Computed values

Q: What does PBEsol give for B$_5$P$_2$NSb$_2$ (R3m)?
A: The ΔH$_f$ is 0.28 eV/atom.

Task: estimate the r2SCAN+D3(BJ) result for InSc$_3$Te$_6$ (R3m).
Answer: atomic volume 30.4 Å^3/atom

Q: What does HSE06+D3(BJ) give for VNbMo$_2$Se$_8$ (Pmm2)?
A: The calculated VBM–CBM gap is 0.00 eV.

Q: What does MGGAC give for BiCu$_2$Ba$_2$As (P$\bar{6}$m2) (at 0.5 GPa)?
A: The near-Fermi-level density of states (DOS, window half-width ≈ 0.4 eV) is 0.174 states/eV per atom.

Task: estimate the MACE-MPA-0 (machine-learned potential) result for Hf2SnSiO8 (P2/m).
Answer: ΔH$_f$ -2.90 eV/atom

Q: What does PBEsol give for VMo2C2 (R-3m)?
A: The near-Fermi-level density of states (DOS, window half-width ≈ 0.2 eV) is 0.536 states/eV per atom, the shear modulus (VRH average) is 135.2 GPa, the Hill-averaged Young's modulus is 352.7 GPa, the elastic constant C$_{11}$ is 527.8 GPa, the elastic constant C$_{12}$ is 157.7 GPa and the elastic constant C$_{13}$ is 213.4 GPa.

Task: estimate the r2SCAN result for Al$_7$P$_2$As$_3$Sb$_2$ (Cm).
Answer: volumetric mass density 3.574 g/cc, average nearest-neighbor distance 2.452 Å, a 29.13 Å, lattice parameter b 4.072 Å, unit cell dimension c 5.747 Å and lattice angle β of the conventional cell 101.4 °

Q: What does PBEsol give for Cd2Si2Sb3P (C2)?
A: The atomic volume is 27.2 Å^3/atom.

Task: estimate the PBEsol+DMFT result for MnCr$_4$AgSe$_8$ (F$\bar{4}$3m).
Answer: highest long-lived on-site d-electron moment in the paramagnetic (PM) phase 4.326 μ_B and largest instantaneous d-electron local moment 4.392 μ_B

Task: estimate the WC result for LiNiAs (F$\bar{4}$3m).
Answer: ΔH$_f$ -0.36 eV/atom

Q: What does MACE-MPA-0 (machine-learned potential) give for Ti3MoN4 (R-3m)?
A: The ΔH$_f$ is -1.38 eV/atom.

Q: What does r2SCAN give for orthorhombic cesium lead bromide (-2% uniaxial strain along [001])?
A: The atomic volume is 38.2 Å^3/atom.
When unstrained CsPbBr3 (Pnma) is measured, the volume is 39.66 Å³/atom (293 K, diffraction).

Task: estimate the r2SCAN result for SnCu$_2$Sb (P$\bar{6}$m2) (on the lattice of Ni2SnSb).
Answer: average nearest-neighbor distance 2.565 Å and mean distance between the copper site and the 8 closest atoms 2.585 Å

Q: What does PBEsol give for ordered CuInTe$_{1.5}$S$_{0.5}$ (C2) (+0.8% uniaxial strain along [001])?
A: The atomic volume is 27.2 Å^3/atom.

Task: estimate the r2SCAN result for Rb$_2$I$_3$BrF$_2$ (Cmcm) (Amm2 order with 50% unlike pairs).
Answer: ΔH$_f$ -1.56 eV/atom

Task: estimate the rVV10 result for C4H2N2S4 (P21/c) (at 4.5 GPa).
Answer: a 3.893 Å, lattice parameter b 11.22 Å, unit cell dimension c 6.817 Å, volumetric mass density 2.358 g/cc, average nearest-neighbor distance 1.363 Å and first-shell ⟨d⟩ at the S site 1.679 Å

Q: What does RPA@r2SCAN give for Cu$_4$RhMo (F$\bar{4}$3m)?
A: The ΔH$_f$ is 0.12 eV/atom.

Q: What does WC give for InTlF$_6$ (R$\bar{3}$)?
A: The electron band mass is 0.52 m₀.

Q: What does r2SCAN give for Hf7W6O30 (P3)?
A: The atomic volume is 13.7 Å^3/atom.

Q: What does r2SCAN give for Ru$_2$CuAg$_3$ (Amm2) (-0.75% biaxial strain in the (001) plane)?
A: The total magnetic moment per atom is 0.66 μ_B/atom.

Task: estimate the PBEsol result for Cr$_2$VTiN$_4$ (Pmm2) (at 4.5 GPa) (remark: doubtful).
Answer: a 2.940 Å, lattice parameter b 4.085 Å, unit cell dimension c 5.682 Å, volumetric mass density 6.298 g/cc, average nearest-neighbor distance 2.022 Å and minimum distance from Cr to its nearest neighbors 2.001 Å

Task: estimate the PBEsol result for MnFeGe (Pmmn).
Answer: atomic volume 12.6 Å^3/atom

Task: estimate the r2SCAN result for AlBa$_2$O$_3$Br (P4/nmm).
Answer: elastic constant C$_{13}$ 18.75 GPa, elastic constant C$_{33}$ 28.71 GPa, elastic constant C$_{44}$ 19.87 GPa, VRH Poisson's ratio 0.209, isotropic aggregate V$_P$ 3.779 km s⁻¹ and aggregate shear-wave velocity V$_S$ 2.291 km s⁻¹

Q: What does MACE-MPA-0 (machine-learned potential) give for CrCo3 (Pmmn)?
A: The ΔH$_f$ is 0.03 eV/atom.